Calculated properties

* MgCo₆Ge₆ (space group P6/mmm), +0.5% equibiaxial strain in (101̄0): DFT (PBE) unit-cell parameter c 7.753 angstrom, mass per unit volume 7.825 g/cm3, average distance from each atom to its closest neighbor 2.456 angstrom, shortest center-to-vertex distance in the Co coordination polyhedron 2.425 angstrom, d_max from Co to its first coordination shell 2.634 angstrom, relative change in the (101̄0) interplanar spacing -0.309 % [observed: unstrained MgCo6Ge6 (P6/mmm): a = 5.071, c = 7.745 Å (diffraction)]
* TiSi₂C₂Sn (space group P3m1), external pressure of 4 GPa: DFT (PBEsol) V/N 13.8 Å³ per atom
* WTi₃CN₃ (space group P3m1), uniaxially strained by +1.5% along [112̄0], zero transverse strain: DFT (PBE) average distance from each atom to its closest neighbor 2.138 angstrom, shortest center-to-vertex distance in the C coordination polyhedron 2.112 angstrom, d_max from C to its first coordination shell 2.200 angstrom
* Ga₂AlBAs₄ (space group Pm), uniaxial strain ∥ [100]: -1.5%: GFN1-xTB (tight binding) V/N 20.2 Å³ per atom